First-principles data

HSE06 run on Mn2STe in Pm, +0.75% uniaxial strain along [100] finished: theoretical band gap = 1.2 eV
HSE06 run on arsenous chloride, two-dimensional structure finished: theoretical band gap = 3.9 eV
AM05 run on Rb3TaO8 in I-42m, +1.2% uniaxial strain along [100] finished: theoretical band gap = 3.4 eV
LDA run on InScAl2O6 in P21/c, +0.5% biaxial strain parallel to (001) finished: theoretical band gap = 1.8 eV
PBE run on TiNbSi4 in F222, -2.25% (001) biaxial strain, out-of-plane dimension fixed finished: theoretical band gap = 0.0 eV
LDA run on ordered Sn0.5Si0.5O2 in Cmmm finished: theoretical band gap = 2.1 eV
PW91 run on PbAl2ZrO6 in R32 finished: theoretical band gap = 2.2 eV
rev-vdW-DF2 run on boron nitride in P-6m2, sheared by +2.25% between the [1-100] and [0001] axes finished: theoretical band gap = 4.3 eV; vs observed: unstrained BN (P-6m2): optical gap = 6.04 eV (deep-UV cryogenic micro-photoluminescence of the exciton)
PBE run on ordered Hf0.75Zr0.25O2 in P-42m, +1% biaxial strain parallel to (001) finished: theoretical band gap = 4.3 eV
GW (G₀W₀@PBE) run on beta-gallium(III) nitride, uniaxial strain ∥ [111]: +3% finished: theoretical band gap = 2.3 eV; vs observed: unstrained GaN (zincblende, F-43m): band gap = 3.3 eV (low temperature)
HSE06@PBE run on BaPbZr2O6 in P4/mmm, uniaxial strain ∥ [001]: +0.8% finished: theoretical band gap = 4.7 eV
GW (G₀W₀@PBE) run on ordered In0.5Ga0.5S in R3m finished: theoretical band gap = 1.9 eV
HSE06 run on ZrTiP2Cl2, sheet finished: theoretical band gap = 2.5 eV
BLYP run on CsNiAs2Te7 in C2 finished: theoretical band gap = 0.0 eV
PW91 run on CaF2 in Pnma finished: theoretical band gap = 7.5 eV; vs observed: CaF2 (fluorite, Fm-3m): band gap = 12.0 eV
HSE06 run on tetragonal barium titanium oxide in P4mm finished: theoretical band gap = 3.3 eV; vs observed: band gap = 3.05 eV (ceramic, 298 K)
B3LYP run on magnesium hafnate in C2/m finished: theoretical band gap = 5.8 eV
r²SCAN+rVV10 run on ordered In0.5Ga0.5SbN2 in P3m1, constrained to the InGaAl2N4 lattice finished: theoretical band gap = 0.0 eV
PBE run on lithium orthotitanate in Cmcm, [001] axis strained by +1%, remaining dimensions unchanged finished: theoretical band gap = 4.6 eV
PBEsol run on ZrCuPb2 in P4/nmm finished: theoretical band gap = 0.0 eV
HSE06@PBE run on rock-salt SnSe in Fm-3m finished: theoretical band gap = 0.0 eV; vs observed: SnSe (B29, Pnma): band gap = 0.88 eV
LDA run on hcp Co in P63/mmc, +1% uniaxial strain along [0001] finished: theoretical band gap = 0.0 eV; vs observed: unstrained Co (P63/mmc): band gap = 0 eV (a metal, no gap)
PBE0 run on Al2SiO5 in C2/c finished: theoretical band gap = 8.1 eV; vs observed: Al2SiO5 (Pnma): band gap = 9.1 eV (single crystal, XPS valence edge plus core-level electron energy loss onset)
HSE06@PBE run on Cd2ZnSe3 in P3m1 finished: theoretical band gap = 1.3 eV; vs observed: Cd2ZnSe3 (alloy, P63mc): band gap = 1.99 eV (295 K, photoluminescence)